First-principles data

CaCl2-type CaBr2, +1% uniaxial strain along [010], other dimensions held | PBE | harmonic average of the effective mass of holes over crystal directions 0.863 m₀ | energy difference ΔE with respect to the unstrained lattice 0.320 meV per atom | uniaxial stress (+ tensile, − compressive) 0.295 GPa
perovskite YCrO3, -1.5% biaxial strain in the (001) plane | PBE (remark: not the ground state) | lattice parameter a 5.498 Å | unit cell dimension b 7.477 Å | c 5.341 Å | crystallographic density Dx 5.714 g/cm3 | mean distance to the closest neighbouring atom 2.037 Å | shortest Y–neighbor distance in the first coordination shell 2.234 Å [observed: YCrO3 (orthorhombically distorted perovskite, Pnma): a = 5.243, b = 5.524, c = 7.536 Å (single crystal, Pbnm setting, X-ray diffraction, on the paper's own axes); unstrained YCrO3 (perovskite, Pnma): density = 5.746 g/cm³ (from unit-cell volume)]
cubic perovskite RbZnF3, +0.5% biaxial strain in the (111) plane | PBE | energy difference ΔE with respect to the unstrained lattice 0.263 meV per atom | ⟨σ∥⟩ (tension positive) 0.627 GPa
tetragonal Ti5C2N3 (I4/mmm), +1% biaxial strain in the (110) plane, other dimensions held | PET-MAD-S 1.6 (machine-learned potential) | energy difference ΔE with respect to the unstrained lattice 3.880 meV per atom | ⟨σ∥⟩ (tension positive) 6.201 GPa
trigonal indium yttrium scandium nitride (In4YSc3N8) (P3m1) | PBEsol | E_form -0.87 eV/atom
InSb-IV (Cmcm), -0.8% uniaxial strain along [001] | MACE-MPA-0 (machine-learned potential) (remark: doubtful: it relaxed to a cell whose proportions differ from the given one's by over 8%) | energy difference ΔE with respect to the unstrained lattice 0.145 meV per atom | uniaxial stress (+ tensile, − compressive) -0.205 GPa
BaLi2Se2 (I4/mmm) | LDA (remark: without LO-TO splitting) | highest phonon wavenumber at q = 0 (without LO–TO splitting) 423 cm⁻¹
monoclinic lithium manganese oxide (LiMn2O3) (C2/c) | r2SCAN+rVV10 (remark: not the ground state) | mean density of states in a window of roughly ±0.4 eV centred on EF 0.259 states/eV per atom | spin polarization near the Fermi level 99.03 % | highest spin magnetic moment among all atomic sites 3.882 μB
ferroelectric LiNbO3, +1.5% biaxial strain in the (0001) plane | LDA | lowest optical-branch frequency at the BZ center (negative for an imaginary mode) 144.8 cm⁻¹
trigonal GaB3As2Sb2 (P3m1), at 8 GPa | LDA | mean density of states in a window of roughly ±0.2 eV centred on EF 0.061 states/eV per atom
CuCo2S4 (Fd-3m), +1.6% biaxial strain in the (001) plane, other dimensions held | PBE | mean density of states in a window of roughly ±0.4 eV centred on EF 0.509 states/eV per atom | ⟨σ∥⟩ (tension positive) 3.856 GPa
orthorhombic sodium antimonide (Na3Sb) (Pmm2), +2.4% uniaxial strain along [010] | r2SCAN | energy difference ΔE with respect to the unstrained lattice 2.677 meV per atom | uniaxial stress (+ tensile, − compressive) 1.055 GPa
rhombohedral AgCu3Co2Sn2 intermetallic (R3m) | PBEsol | mean density of states in a window of roughly ±0.2 eV centred on EF 0.588 states/eV per atom | spin polarization near the Fermi level -28.45 % | highest spin magnetic moment among all atomic sites 0.801 μB
MgGeN2 (R3m), +0.75% biaxial strain in the (0001) plane | PBEsol | lattice parameter a 3.224 Å | c 16.15 Å | crystallographic density Dx 4.281 g/cm3 | mean distance to the closest neighbouring atom 1.882 Å | shortest Mg–neighbor distance in the first coordination shell 2.000 Å | distance from magnesium to the furthest atom in its first coordination sphere 2.143 Å [observed: unstrained MgGeN2 (Pna21): density = 4.41 g/cm³ (X-ray density, X-ray powder diffraction)]
tungsten sulfide (WS2), two-dimensional crystal, -0.5% uniaxial strain along a shortest lattice vector | PBE (remark: without LO-TO splitting) | highest phonon wavenumber at q = 0 (without LO–TO splitting) 423 cm⁻¹
B2 BeTi | PBE | computed band-gap energy 0.00 eV
orthorhombic vanadium sulfide (V2S5) (Cmmm) | PBE | volume per atom 22.0 Å³ per atom
inverse perovskite La3InN | PBEsol | crystallographic density Dx 6.976 g/cm3 | mean distance to the closest neighbouring atom 2.742 Å | lattice parameter a 5.064 Å | mean La-site bond distance (CN = 2) 2.532 Å [observed: density = 6.821 g/cm³ (cubic, calculated from X-ray lattice parameter), a = 5.128 Å (diffraction)]
cubic perovskite CaTiO3 | PBEsol | volume per atom 11.3 Å³ per atom [observed: CaTiO3 (Pnma): volume = 11.18 Å³/atom (diffraction)]
trigonal BAlAsSb (P3m1) | PBEsol | effective mass of electrons 0.25 m₀
orthorhombic ordered K0.5Na0.5CrF4 (Immm) | PET-OMat-S (machine-learned potential) | G_Hill 18.86 GPa | E_VRH 48.80 GPa
cubic perovskite LaAlO3, -3% uniaxial strain along [111] | PET-OMAD-S (machine-learned potential) | lowest optical-branch frequency at the BZ center (negative for an imaginary mode) 46.21 cm⁻¹
rhombohedral ordered Ge0.125Si0.875C (R3m), -0.8% biaxial strain in the (0001) plane | r2SCAN+rVV10 | volume per atom 10.3 Å³ per atom
monoclinic AgAsO2 (C2), +1.5% uniaxial strain along [001], other dimensions held | PBEsol | mean distance to the closest neighbouring atom 1.898 Å | shortest Ag–neighbor distance in the first coordination shell 2.295 Å | distance from silver to the furthest atom in its first coordination sphere 2.619 Å